Compound	Space group	Method	V/N [A^3/atom]	lab value
Cs2HgPuCl6	Pmmn	r²SCAN+rVV10	38.3	-
Sc2Mg2Ir4B	I4/mmm	r²SCAN	15.2	-
NdPS4	I41/acd, No. 142	r²SCAN	24.3	volume = 23.57 Å³/atom (diffraction)
C13H13Cl3N2OPt	P-1, No. 2	r²SCAN+rVV10	11.0	-
La4CoBi2	I4/mmm	r²SCAN+rVV10	31.7	-
La3Mg3Pt2Au	P-62m, No. 189	r²SCAN	24.0	-
Zr6RhSn2	P-62m	r²SCAN	21.9	-
Gd3VO5(OH)3	P21/m	r²SCAN+U	11.2	-
Na2TbYSe4	P2/m, No. 10	r²SCAN+rVV10	25.2	-
NpO(PO4)	Pnma, No. 62	r²SCAN	14.8	-
FeAuI4	I-4	r²SCAN+U+rVV10	36.5	-
CdSe	Pmmn	r²SCAN+rVV10	30.6	CdSe (P63mc): volume = 28.05 Å³/atom (diffraction)
C12H18O7	P-1, No. 2	r²SCAN+rVV10	8.8	-
LaZn10Al2	Fmmm, No. 69	r²SCAN	16.1	-
NbMnRh14	P4/mmm, No. 123	r²SCAN	13.9	-
Li2Sb	P-62c, No. 190	r²SCAN	19.8	volume = 19.83 Å³/atom (diffraction)
C6H6CuN2O4	C2/c, No. 15	r²SCAN+rVV10	9.7	volume = 10.01 Å³/atom (295 K, diffraction)
CsNaRuBr6	C2, No. 5	r²SCAN+rVV10	36.8	-
LiB	P63/mmc	r²SCAN	10.9	-
CsPuHBr6	P1	r²SCAN+U	38.8	-
Cs2AgU3S8	Cm, No. 8	r²SCAN+rVV10	32.1	-
NiPt	P2	r²SCAN	13.3	-
RaCuCmO2(BO3)	P4bm	r²SCAN	13.1	-
NaSrBr2Cl	Cmcm, No. 63	r²SCAN+rVV10	27.6	-